HfFeAl5 intermetallic (P4/mmm), P = 10 GPa by DFT (r2SCAN) → volume 14.8 Å³/atom
CaAu4In2 intermetallic (I4/mmm), (100) in-plane biaxial strain of -2% by DFT (r2SCAN) → volume 20.4 Å³/atom
Ir2PtAl3 intermetallic (Cmmm) by hybrid DFT (HSE06) → volume 13.7 Å³/atom
Sc3Co2Al4 intermetallic (P-6), non-spin-polarized by DFT (r2SCAN) → volume 16.3 Å³/atom
Ce2O3 (cerium oxide) (P-3m1), (11-20) in-plane biaxial strain of -1.5% by DFT-PBEsol → volume 14.5 Å³/atom [measured: unstrained Ce2O3 (P321): volume = 15.80 Å³/atom (diffraction)]
Ba2CoZnO2S2 (P3m1) by BEEF-vdW → volume 21.9 Å³/atom
MgHg2Hf3Ti3Ag3 (Cmm2) by DFT-PBEsol → volume 18.6 Å³/atom
Sc3Co2Zn intermetallic (P4/mmm) by hybrid DFT (HSE06) → volume 17.3 Å³/atom